Computed values

Within r2SCAN+U, Ba2LaCo2TaO8 [P2/m, monoclinic] is found to have a theoretical direct band gap of 1.29 eV and a theoretical fundamental gap including spin–orbit effects of 0.77 eV. Ca2BN2Br [R-3m, rhombohedral] was studied in DFT-HSE06, where its theoretical direct band gap equals 4.50 eV and its theoretical fundamental gap including spin–orbit effects equals 4.17 eV. BaCdSb [C2/m, monoclinic] was studied in DFT-HSE06, where its theoretical direct band gap equals 1.11 eV, its theoretical fundamental gap including spin–orbit effects equals 0.66 eV and its theoretical min. direct gap (incl. SOC) equals 1.06 eV. Within DFT-HSE06, Cs2CeSe2Cl2 [I4/mmm, tetragonal] is found to have a theoretical direct band gap of 0.99 eV, a theoretical fundamental gap including spin–orbit effects of 0.77 eV and a theoretical min. direct gap (incl. SOC) of 0.77 eV. Within DFT-HSE06, CsLiY2O4 [Cmcm] is found to have a theoretical direct band gap of 5.14 eV and a theoretical fundamental gap including spin–orbit effects of 5.11 eV. Zr3Ni4Sb2As2 [I-42m] was studied in DFT-HSE06, where its theoretical direct band gap equals 1.36 eV, its theoretical fundamental gap including spin–orbit effects equals 0.74 eV and its theoretical min. direct gap (incl. SOC) equals 1.31 eV. Ba3HfV2O9 [C2, monoclinic] was studied in DFT-HSE06, where its theoretical direct band gap equals 2.60 eV and its theoretical fundamental gap including spin–orbit effects equals 2.57 eV. Li3LuS3 [R-3] was studied in DFT-HSE06, where its theoretical direct band gap equals 4.54 eV and its theoretical fundamental gap including spin–orbit effects equals 4.11 eV. SrSAt [C2/m, monoclinic] was studied in DFT-HSE06, where its theoretical direct band gap equals 3.54 eV, its theoretical fundamental gap including spin–orbit effects equals 2.78 eV and its theoretical min. direct gap (incl. SOC) equals 2.81 eV. LiPbSeI [R3m, rhombohedral] was studied in r2SCAN+rVV10, where its theoretical direct band gap equals 2.21 eV and its theoretical fundamental gap including spin–orbit effects equals 1.53 eV. Within DFT-HSE06, BaMgHgF6 [Imma, orthorhombic] is found to have a theoretical direct band gap of 4.77 eV, a theoretical fundamental gap including spin–orbit effects of 4.46 eV and a theoretical min. direct gap (incl. SOC) of 4.62 eV. Li2Cd2TeO6 [C2/m, monoclinic] was studied in DFT-HSE06, where its theoretical direct band gap equals 3.68 eV, its theoretical fundamental gap including spin–orbit effects equals 3.40 eV and its theoretical min. direct gap (incl. SOC) equals 3.68 eV. Within DFT-HSE06, PON3H6 [P21/c] is found to have a theoretical direct band gap of 6.53 eV and a theoretical fundamental gap including spin–orbit effects of 6.53 eV. Within DFT-HSE06, ZnCoPuO6 [P-31c, trigonal] is found to have a theoretical direct band gap of 2.39 eV. Within r2SCAN+U+rVV10, Cs2VBr2Cl4 [I4/mmm, tetragonal] is found to have a theoretical direct band gap of 0.90 eV. Within DFT-HSE06, Cs2PbZnO4 [I-4, tetragonal] is found to have a theoretical direct band gap of 2.39 eV, a theoretical fundamental gap including spin–orbit effects of 2.41 eV and a theoretical min. direct gap (incl. SOC) of 2.41 eV. Within DFT-HSE06, KCaYCl6 [P-31c] is found to have a theoretical direct band gap of 6.77 eV and a theoretical fundamental gap including spin–orbit effects of 6.71 eV. Within DFT-HSE06, NbVO4 [I41/a] is found to have a theoretical direct band gap of 2.78 eV. TlIn2Ga3I6 [C2/m, monoclinic] was studied in r2SCAN+rVV10, where its theoretical direct band gap equals 1.41 eV and its theoretical fundamental gap including spin–orbit effects equals 1.28 eV. black P was studied in DFT-HSE06, where its theoretical direct band gap equals 0.40 eV, its theoretical fundamental gap including spin–orbit effects equals 0.40 eV and its theoretical min. direct gap (incl. SOC) equals 0.40 eV. In experiments on it, the band gap is 0.3 eV (black phosphorus, direct) and the band gap is 0.3 eV (orthorhombic layered black phosphorus, electrical measurements). Within DFT-HSE06, RbK3ZnSb2 [P6_3/mmc, hexagonal] is found to have a theoretical direct band gap of 1.59 eV, a theoretical fundamental gap including spin–orbit effects of 1.42 eV and a theoretical min. direct gap (incl. SOC) of 1.42 eV. Within r2SCAN+rVV10, Pa2OBr8 [Immm, orthorhombic] is found to have a theoretical direct band gap of 2.21 eV and a theoretical fundamental gap including spin–orbit effects of 1.95 eV. Within DFT-HSE06, IO2F [P212121] is found to have a theoretical direct band gap of 4.31 eV, a theoretical fundamental gap including spin–orbit effects of 3.96 eV and a theoretical min. direct gap (incl. SOC) of 4.01 eV. Within DFT-HSE06, CaH2Cl6 [C2/c, monoclinic] is found to have a theoretical direct band gap of 4.68 eV and a theoretical fundamental gap including spin–orbit effects of 4.65 eV.